First-principles data

Task: estimate the r2SCAN meta-GGA result for P on the Se site (PSe) (next to 3 Cd and 1 Zn) in trigonal ordered Cd0.5Zn0.5Se (P3m1) (1 in 18) (remark: doubtful: the moment doesn't fit the electron count, so bands are partly filled on this k-mesh).
Answer: theoretical largest eigenvalue gap in the neighborhood of the Fermi level 1.055 eV and theoretical highest occupied to lowest unoccupied eigenvalue gap 0.000 eV
In the lab, undoped Cd0.5Zn0.5Se (alloy, F-43m) shows a band gap of 2.1 eV (experimental value quoted from Adachi's 2009 compilation).

Q: What does DFT (PBEsol) give for hexagonal PTa (P-6m2)?
A: The lattice parameter a is 3.283 Å, the unit cell dimension c is 3.314 Å, the density is 11.38 g cm⁻³, the mean nearest-neighbour (NN) spacing is 2.518 Å and the closest atom–atom distance is 2.518 Å.
Experimentally, PTa (I41md) has a density of 11.1 g/cm³ (given as specific gravity).

Task: estimate the HSE06@PBE result for tetragonal InPS4 (I-4).
Answer: theoretical largest eigenvalue gap in the neighborhood of the Fermi level 3.334 eV and theoretical highest occupied to lowest unoccupied eigenvalue gap 3.334 eV
Experimentally, it has a band gap of 3.44 eV.

Q: What does PET-MAD-S 1.6 (machine-learned potential) give for a (10-10)-oriented surface of CsNiCl3-type Br3CdCs (6.8 Å film)?
A: The specific surface energy is 0.1 J m-2.

Q: What does r2SCAN+D3(BJ) give for a 2D sheet of monoclinic GaSb3Se4Te2 (Cm) (1 layer) (remark: doubtful)?
A: The conduction band minimum below the vacuum level is 4.5 eV.

Task: estimate the DFT-LDA result for the (110) surface of B2 CoAl (Pm-3m) (5.9 Å film).
Answer: electron work function 5.1 eV

Q: What does PET-OMat-S (machine-learned potential) give for monoclinic IrO8V3 (P2/m) (remark: doubtful: it relaxed to a cell whose proportions differ from the given one's by over 8%)?
A: The modulus of rigidity (Hill average) is 103.7 GPa, the E_VRH is 269.3 GPa and the maximum zone-centre phonon frequency ω_max of the modelled cell is 803.5 cm^-1.

Task: estimate the HSE06 hybrid DFT result for orthorhombic ordered CdSe0.75Te0.25 (Pmm2).
Answer: theoretical E_g 1.4 eV

Task: estimate the PET-MAD-S 1.6 (machine-learned potential) result for cubic BrF3Na4 (Pm-3m).
Answer: formation energy per atom -2.5 eV/atom

Q: What does DFT (PBE) give for a (11-20)-oriented surface of trigonal Ag2BaS2 (P-3m1) (8.8 Å film)?
A: The IP is 4.1 eV.

Q: What does WC give for a (11-20)-oriented surface of rhombohedral ordered Ca0.5Ba0.5S (R-3m) (8.5 Å film)?
A: The theoretical direct gap E_g,dir is 2.203 eV.

Q: What does r2SCAN+D4 give for a (110)-oriented surface of MgO (14.9 Å film) (remark: doubtful: it includes the strain energy of another functional's geometry)?
A: The specific surface energy is 2.6 J m-2.
Experiment gives MgO (Fm-3m) a mean surface energy of 1 J/m² (298 K, in vacuum).

Q: What does revTPSS give for cubic O6PbSrTi2 (Fm-3m) (remark: doubtful: it includes the strain energy of another functional's geometry)?
A: The mixing enthalpy with respect to Pm-3m SrTiO3 and Pm-3m PbTiO3 is -0.829 meV per atom.

Task: estimate the r2SCAN meta-GGA result for a (110)-oriented surface of rutile F2Zn (P42/mnm) (13.6 Å film).
Answer: mean nearest-neighbour (NN) spacing 1.989 Å, slab thickness between the outermost nuclei 12.71 Å and closest atom–atom distance 1.934 Å

Task: estimate the DFT (PBEsol) result for monoclinic Ge2O7Y2 (C2/m).
Answer: density 4.687 g cm⁻³, mean nearest-neighbour (NN) spacing 1.843 Å, lattice parameter a 6.970 Å, cell length b 9.120 Å, unit cell dimension c 4.959 Å and interaxial angle β in the conventional cell 102.1 deg

Task: estimate the HSE06@PBE result for a 2D sheet of orthorhombic ordered SnS0.5Se0.5 (Pmc21) (3 layers).
Answer: theoretical E_g 1.2 eV

Q: What does DFT-LDA give for monoclinic Al2As3Ga2InSb2 (Cm)?
A: The theoretical E_g is 0.5 eV.

Task: estimate the PBE+SOC result for a (0001) slab of K (about 8 Å thick, with Na for the outermost K).
Answer: density of states N(E) averaged over approximately E_F ± 0.2 eV 0.815 states/eV per atom

Q: What does DFT (PBEsol) give for a (110)-oriented surface of tetragonal Co3Pd2 (I4/mmm) (7.4 Å film)?
A: The magnetic moment per atom is 1.2 μ_B/atom.

Q: What does r2SCAN+D3(BJ) give for orthorhombic MoSi6W2 (C222)?
A: The average volume per atom is 13 Å3/atom.

Q: What does PBE+D3(BJ) give for a 2D sheet of rhombohedral S2W (3 layers)?
A: The electron effective mass m* is 0.64 mₑ.

Task: estimate the DFT-LDA result for a 2D sheet of rhombohedral PtTe (R-3m) (1 layer).
Answer: density of states N(E) averaged over approximately E_F ± 0.2 eV 0.600 states/eV per atom

Q: What does DFT (PBEsol) give for a neutral native C interstitial (C_i) in rocksalt CTa (Fm-3m) (32-atom cell, Ta-rich)?
A: The ΔE_f is 6.8 eV.

Q: What does DFT (PBE) give for a neutral native O interstitial (O_i) in monoclinic ordered Hf0.5Zr0.5O2 (P21) (24-atom cell, from the pure elements)?
A: The ΔE_f is 1.6 eV.